DFT-PBEsol predicts that cubic CGa₂Mn₆ (Fm3̄m) has a net spin moment of 1.26 μB/atom. DFT (LDA) gives tetragonal Ir₂Si₂Zr (I4/mmm) a density of states within about 0.2 eV of the Fermi energy of 0.343 states/eV per atom. AM05 gives orthorhombic GeNb₂Ti (Cmcm) a density of states within about 0.2 eV of the Fermi energy of 0.767 states/eV per atom. DFT-PBEsol predicts that La3Ru2NiSn3 (P-62m) (remark: doubtful: the cell is unstable against strain in DFT) has a Voigt–Reuss–Hill shear modulus of 16.71 GPa, a VRH-averaged elastic modulus E of 47.52 GPa, a single-crystal elastic constant C11 of 118.1 GPa, a single-crystal elastic constant C12 of 114.2 GPa, a single-crystal elastic constant C13 of 74.43 GPa and a single-crystal elastic constant C33 of 155.9 GPa. PET-OMat-S (machine-learned potential) gives tetragonal CuO (P4₂/mmc) (+1.5% shear strain between [001] and [100]) a strain energy Es of 0.074 meV/atom and a shear stress σs of 0.155 GPa. PET-OMAD-S+D3(BJ) (machine-learned potential) gives monoclinic CSe₂ (C2/c) an average volume per atom of 24.5 A^3/atom. MEAM (force field) gives orthorhombic Co₂Fe₂Ni₃ (Imm2) (remark: without LO-TO splitting) a highest optical phonon frequency at Γ of 302 cm⁻¹. EAM (force field) predicts that cubic Fe₆NiPt (Fm3̄m) (+1.5% biaxial strain in the (110) plane) has an average volume per atom of 11.6 A^3/atom. OFR2 gives triclinic C₁₂H₁₈Cd₂Cl₄N₆S₂ (P1̄) (remark: doubtful) a conduction-band effective mass of 2.97 m₀. DFT-HSE06 predicts that tetragonal CdGa₂ (I4/mmm) (remark: doubtful: it relaxed to a cell whose proportions differ from the given one's by over 8%) has a single-crystal elastic constant C44 of 4.06 GPa. rev-vdW-DF2 gives orthorhombic BrIN₂Sn₂ (Pmm2) a Voigt–Reuss–Hill shear modulus of 24.50 GPa, a VRH-averaged elastic modulus E of 60.26 GPa and a VRH Poisson's ratio of 0.230. HSE03 predicts that trigonal Hf₃S₃Se₂Te (P3m1) has a computed energy gap of 0.00 eV. DFT-r2SCAN predicts that ScInPbCl6 (P312) (on the lattice of ScInPbBr6) has a computed energy gap of 3.78 eV. OFR2 predicts that trigonal Ag₂Al₆CoRu (P3m1) (-3.6% biaxial strain in the (10-10) plane, other dimensions held) has a density of states within about 0.2 eV of the Fermi energy of 0.337 states/eV per atom. Stillinger-Weber (force field) gives orthorhombic Hg₅Se₅TeZn (Pmm2) a lowest optical phonon frequency at Γ (imaginary shown as negative) of 30.39 cm⁻¹. revTPSS gives BaSc2HfO6 (P4/mmm) a computed energy gap of 1.58 eV. vdW-DF predicts that body-centered cubic Rb has an average volume per atom of 75.5 A^3/atom. Experimentally, it has a volume of 88.14 Å³/atom (77 K, diffraction). DFT-HSE06 gives monoclinic InMg (C2/m) (remark: doubtful) a mean magnitude of the group velocity on the Fermi surface of 12.67 10⁵ m/s. DFT-r2SCAN gives tetragonal Fe₂MnNi₅ (I4/mmm) (-3% biaxial strain in the (001) plane, other dimensions held) a density of states within about 0.2 eV of the Fermi energy of 0.465 states/eV per atom, a spin polarization near the Fermi level of -46.38 % and a maximum local spin moment of 3.430 Bohr magnetons. SevenNet-0 (machine-learned potential) gives trigonal Cd₃S₂Se₄Zn₃ (P3m1) a single-crystal elastic constant C44 of 13.67 GPa, a VRH Poisson's ratio of 0.360, a polycrystalline longitudinal elastic wave velocity vl of 3.819 km s⁻¹, a shear sound speed (polycrystalline) of 1.785 km s⁻¹ and a θD^el of 203.3 K. DFT-HSE06 predicts that cubic CuNi₂Sn (Fm3̄m) (+1% uniaxial strain along [110]) has a computed energy gap of 0.00 eV. DFT (LDA) predicts that tetragonal CoLa₅Sn (P4/mmm) (-3.6% biaxial strain in the (001) plane, other dimensions held) has a density of states within about 0.2 eV of the Fermi energy of 1.130 states/eV per atom and a ⟨σ∥⟩ (tension positive) of -5.471 GPa. GAM gives monoclinic AgAlSe₃Zn (Cm) (Cm order with 57% unlike pairs) (remark: doubtful: it includes the strain energy of another functional's geometry) a heat of formation of -0.31 eV/atom. DFT-PBEsol gives rhombohedral Mg₂O₆WYb (R3) an average volume per atom of 11.0 A^3/atom.